First-principles data

- copper monosulfide (space group P6522): PBE atomic volume 15.8 A^3/atom; vs lab value: CuS (P63/mmc): volume 17.04 Å³/atom (diffraction)
- RbSbSe2 (space group P21/c): r2SCAN+rVV10 atomic volume 32.9 A^3/atom
- Os3Ni2Hf3B2 (space group Pbam): r2SCAN atomic volume 13.5 A^3/atom
- Lu3O4Cl (space group P4/mmm): r2SCAN atomic volume 15.8 A^3/atom
- Ga2PbO4 (space group Ama2): PBE atomic volume 15.9 A^3/atom; vs lab value: volume 15.07 Å³/atom (diffraction)
- V2Li3O5 (space group P-1): r2SCAN+U atomic volume 8.6 A^3/atom
- Tl3InF6 (space group Fm-3m): HSE06 atomic volume 20.9 A^3/atom
- CrCo2NaS4 (space group R-3m): r2SCAN atomic volume 18.0 A^3/atom
- K2Pd2Sn (space group P-3m1): r2SCAN atomic volume 37.2 A^3/atom
- Mn2BiNa3O6 (space group P-1): r2SCAN+U+rVV10 atomic volume 12.1 A^3/atom
- W2SrO7 (space group I4/mmm): r2SCAN atomic volume 12.6 A^3/atom
- ZnYCsTe3 (space group Cmcm): r2SCAN atomic volume 36.9 A^3/atom; vs lab value: volume 35.46 Å³/atom (153 K, diffraction)
- Fe4La3BaO12 (space group R32): r2SCAN+U atomic volume 12.2 A^3/atom
- ThTaN3 (space group Pnma): r2SCAN atomic volume 13.1 A^3/atom
- RbAlTe2O8 (space group C2/m): r2SCAN atomic volume 16.2 A^3/atom
- CaSrSi2P4 (space group I-4): r2SCAN+rVV10 atomic volume 22.0 A^3/atom